First-principles data

With DFT-r2SCAN, we obtain for BeSO4 (I-4) a lattice constant a of 4.494 Å and a lattice constant c of 6.913 Å. In experiments on it, a = 4.49, c = 6.9 Å (diffraction).